First-principles data

With rigid-ion Morse (force field), we obtain for SnGeO4 (Cmmm, #65) (shear strain of +1.5% between the [010] and [001] directions) (remark: without LO-TO splitting) a highest-frequency Γ mode without LO–TO splitting of 918 cm⁻¹. Calculations on zinc-blende GaN with DFT-r2SCAN (remark: without LO-TO splitting) yield a highest-frequency Γ mode without LO–TO splitting of 546 cm⁻¹. Experiment gives it a highest zone-centre phonon of 552 cm⁻¹. Calculations on the tungsten rhenium selenide WReSe4 (P-6m2, #187) with DFT-r2SCAN yield a net spin moment of 0.16 μB/atom. With DFT (LDA), we obtain for Cd2SSe (P-4m2, #115) (P-4m2 atomic arrangement with 67% mixed pairs) an energy relative to the ordered I212121 structure of 1.933 meV per atom. With DFT-PBEsol, we obtain for Cs4P2S5 (Cm, #8) a calculated density of 3.194 g/cm3, an average nearest-neighbor distance ⟨dNN⟩ of 2.581 Å, a lattice parameter a of 11.49 Å, a b lattice parameter of 7.717 Å, a lattice parameter c of 9.094 Å and a conventional-cell β of 103.7 degrees. Calculations on FeAsS (P2_1/c, #14) (biaxially strained by -0.75% in the (001) plane) with DFT-PBEsol yield a longest As bond length in the first coordination shell of 2.375 Å and an εzz (z normal to the (001) plane) of 0.287 %. With DFT-PBEsol, we obtain for CaSe3 (Pmm2) a formation energy per atom of -0.89 eV per atom. Calculations on Mg2SSe (P4/mmm, #123) ([110] axis strained uniaxially by +1.5%) with DFT-PBE (remark: without LO-TO splitting) yield a highest-frequency Γ mode without LO–TO splitting of 268 cm⁻¹.